PtAg2Cu4 (space group I4/mmm) by DFT (r2SCAN) => resistivity from phonons at 300 K (in the basal plane) 6.045 μΩ cm, resistivity from phonons at 300 K (along c) 5.627 μΩ cm, electron-phonon coupling constant λ 0.188, electrons' mean free path at 300 K 20.66 nm
monoclinic Cd2P3SbSi2 (space group C2) by DFT (PBEsol) => volume 22.8 Å³ per atom
tetragonal Mg2AuGaSe4 (magnesium gold gallium selenide) (space group I-42m) by DFT (r2SCAN) => formation energy -0.92 eV per atom
orthorhombic Cs-Na-Bi compound CsNa2Bi (space group Pmmn), under 3 GPa pressure by DFT (PBEsol) => volume 29.4 Å³ per atom
rhombohedral Sr-Ni-Au-Cd compound SrNiAuCd (space group R3m), ε_biax = +3% in the (11-20) plane by DFT (LDA) (remark: doubtful) => energy relative to the unstrained cell 9.185 meV/atom
LiScSnPbO6 (space group R3) by DFT (r2SCAN) => mean electron effective mass 0.46 electron masses
tetragonal ordered Sc0.75In0.25N (space group I4/mmm), +2% uniaxial strain parallel to [001] by r2SCAN0 => calculated smallest direct gap 2.814 eV
ZrSSe (space group P3m1), at 1.5 GPa by PBEsol on HSE06 bands + SOC => electron mobility at 300 K (mean over directions) 38.22 cm²/(V s), electron mobility at 300 K (in the basal plane) 46.71 cm²/(V s), electron mobility at 300 K (along c) 21.24 cm²/(V s), hole mobility at 300 K (mean over directions) 62.69 cm²/(V s), hole mobility at 300 K (in the basal plane) 46.04 cm²/(V s), hole mobility at 300 K (along c) 95.99 cm²/(V s)
rhombohedral ordered Mg0.25Zn0.75S (space group R3m) by DFT (r2SCAN) => volume 20.3 Å³ per atom
AgCuHgPbSe4 (space group I-4) by DFT (PBEsol) => density of states within about 0.2 eV of the Fermi level 0.286 states/eV per atom, shear modulus (Hill average) 14.10 GPa, Young's modulus (Hill average) 38.97 GPa, elastic constant C11 67.38 GPa, elastic constant C12 50.94 GPa, elastic constant C13 49.37 GPa
TiMoSi2C4 (space group P3m1) by r2SCAN+SOC => density of states within about 0.2 eV of the Fermi level 0.226 states/eV per atom
monoclinic Ca2PbBr6 (calcium lead bromide) (space group C2/m) by HSE06+D3(BJ) => bulk modulus 19 GPa
tetragonal Ca3Ag2Ge (calcium silver germanide) (space group P4/mmm) by DFT (r2SCAN) => density of states within about 0.2 eV of the Fermi level 0.467 states/eV per atom, Drude plasma energy (mean over directions) 5.558 eV, Drude plasma energy (in the basal plane) 6.223 eV, Drude plasma energy (along c) 3.903 eV, resistivity times mean free path, ρλ (mean over directions) 13.00 10⁻¹⁶ Ω m², resistivity times mean free path, ρλ (in the basal plane) 10.12 10⁻¹⁶ Ω m²
orthorhombic Pd-Cu-In-Sn compound Pd4Cu2InSn (space group Cmmm) by DFT (PBEsol) => density of states within about 0.4 eV of the Fermi level 0.311 states/eV per atom, shear modulus (Hill average) 54.38 GPa, Young's modulus (Hill average) 147.1 GPa, highest zone-centre vibration of the computed cell 218.4 cm⁻¹, energy of mixing from Pd2CuIn and Pd2CuSn in the I4/mmm structure -5.464 meV/atom, Poisson's ratio (Hill average) 0.353
ZnCd3O4 (space group Pmmm) by HSEsol => volume 11.9 Å³ per atom
CsBa2TlI6 (space group R3) by DFT (LDA) (remark: doubtful: it includes the strain energy of another functional's geometry) => formation energy -1.73 eV per atom
hexagonal Ta4ZnAlN2 (tantalum zinc aluminum nitride) (space group P-6m2), at the lattice parameters of V4ZnAlN2 by hybrid DFT (HSE06) => density of states within about 0.2 eV of the Fermi level 0.258 states/eV per atom
orthorhombic ordered Ta0.5Nb0.5F4 (space group Cmmm) by HSE06+D3(BJ) => formation energy -2.99 eV per atom
CuScS2 (space group I-42d), +3.38% shear strain between [001] and [110] by hybrid DFT (HSE06) => calculated smallest direct gap 2.439 eV [experiment: unstrained CuScS2 (P3m1): smallest direct gap = 2.3 eV (optical absorption)]
hexagonal RuB (ruthenium boride) (space group P6_3/mmc) by optB88-vdW (remark: doubtful: it includes the strain energy of another functional's geometry) => energy relative to the P-6m2 structure 62.26 meV/atom
C49 Ge2Hf by DFT (LDA) => calculated band gap 0.00 eV [experiment: band gap = 0 eV (a metal, no gap)]
rhombohedral Pt3S8 (platinum sulfide) (space group R-3) by hybrid DFT (HSE06) => volume 18.1 Å³ per atom
tetragonal Ag2BGaSe4 (space group I-4) by hybrid DFT (HSE06) (remark: doubtful) => hole mass (harmonic mean over directions) 0.690 m_e
trigonal KTlO2 (potassium thallium oxide) (space group P-3m1) by DFT (LDA) => calculated band gap 1.01 eV